First-principles data

crystal & space group & system & theory & remark & result & measured \\
\hline
MgZn$_2$O$_3$(110) & Cmc2$_1$ & 9.7 Å film & HSE06 & - & electron affinity (EA) 3.39 eV & - \\
PdAuSn$_2$(10$\bar{1}$0) & P$\bar{3}$m1 & 3.7 Å film & PBE & - & γ$_{surf}$ 0.62 J/m² & - \\
Li$_9$BiSb$_2$ & Immm & - & PET-OMAD-S+D3(BJ) (machine-learned potential) & - & shear sound speed (polycrystalline) 2.469 km/s; elastic-constant Debye temperature T$_D$ 322.0 K & - \\
zinc-blende GaN & F-43m & (110) surface, 8.0 Å film & r2SCAN & - & valence band maximum below the vacuum level 5.90 eV & GaN (P63mc): ionisation energy 7.5 eV (p-type; sum of electron affinity and band gap) \\
Ti2IrCo2Al & Amm2 & (010) surface, 7.5 Å film & PBEsol & - & vacuum work function 4.44 eV & - \\
HFeSe$_2$(010) & Pnnm & 8.9 Å film & LDA & doubtful & N(E) within ~0.2 eV of E$_F$ 0.925 states/eV per atom; near-E$_F$ spin polarization -44.80 %; largest single-site spin moment (m$_{max}$) 2.072 μB & - \\
Ta$_2$NbC$_3$ & P$\bar{3}$m1 & Ti atom occupying a Nb lattice site (Ti$_{\mathrm{Nb}}$), 1 in 4 & r2SCAN & - & substitution energy -0.97 eV & - \\
HfZrN$_2$ & P$\bar{6}$m2 & - & PBE & - & E$_{form}$ -1.71 eV per atom & - \\
NaLi$_3$TiSe$_4$ & P$\bar{4}$3m & - & PBE & - & static relative permittivity 6.9 & - \\
SnPtS$_2$Se$_2$ & Pm & free-standing 2D crystal, 2 layers & LDA & doubtful & valence band maximum below the vacuum level 5.48 eV & - \\
SiH & P$\bar{3}$m1 & free-standing 2D crystal, 5 layers & rev-vdW-DF2 & - & cleavage energy 0.20 J/m² & - \\
Sc$_3$AlIn$_2$N$_6$ & P31m & - & r²SCAN+D3(BJ) & - & theoretical maximum gap around the Fermi energy 2.038 eV; theoretical HOMO-LUMO gap 2.038 eV & - \\
GaP & - & (110) film, about 10 Å thick & PBE & - & electron affinity (EA) 4.29 eV & - \\
SrCaTi$_2$O$_6$(100) & I$\bar{4}$2m & 10.8 Å film & PBE & doubtful: it includes the strain energy of another functional's geometry & γ$_{surf}$ 0.87 J/m² & - \\
Ga$_2$AlP$_2$Sb(11$\bar{2}$0) & P3m1 & 4.1 Å film & PBE & - & theoretical band-gap energy 1.79 eV & - \\
CaSc2ZrO6 & P21/c & (010) surface, 7.7 Å film & PBE & - & valence band maximum below the vacuum level 6.23 eV & - \\
TaNbCN & P3m1 & - & LDA & doubtful: it includes the strain energy of another functional's geometry & E$_{form}$ -0.92 eV per atom & - \\
InAlPSb & Pmm2 & neutral In-on-Sb antisite (In$_{\mathrm{Sb}}$), 32-atom cell, from the pure elements & r2SCAN & - & formation enthalpy 1.62 eV & - \\
rutile-type silicon dioxide(100) & - & 8.5 Å film & PBE0@PBE & - & theoretical smallest direct gap 7.269 eV & bulk SiO2 (P42/mnm): optical gap 8.75 eV (single crystal, 290 K, optical absorption threshold) \\
Fe$_4$Co(110) & I4/m & 4.4 Å film & PBEsol & - & magnetic moment 2.60 μB/atom & - \\
gallium antimonide (GaSb) & - & (110) facet, 4.3 Å film & PBE & - & electron affinity (EA) 3.61 eV & electron affinity 4.06 eV (single crystal, (110) face, photoelectric threshold minus gap) \\
C54 titanium digermanide(100) & Fddd & 6.2 Å film & LDA & doubtful: it includes the strain energy of another functional's geometry & γ$_{surf}$ 1.92 J/m² & - \\
In3Al3S2Se4 & Cm & - & PBE+D3(BJ) & - & mean nearest-neighbour (NN) distance of aluminum for a coordination number of 4 2.495 Å & - \\
anti-CdCl2-type cesium monoxide & - & F atom occupying an O lattice site (F$_{\mathrm{O}}$), under +2% of biaxial strain in the (0001) plane, 8.33% F & PBEsol & doubtful: the moment doesn't fit the electron count, so bands are partly filled on this k-mesh & total spin moment m$_s$ of the cell 0.751 μB; largest single-site spin moment (m$_{max}$) 0.002 μB & - \\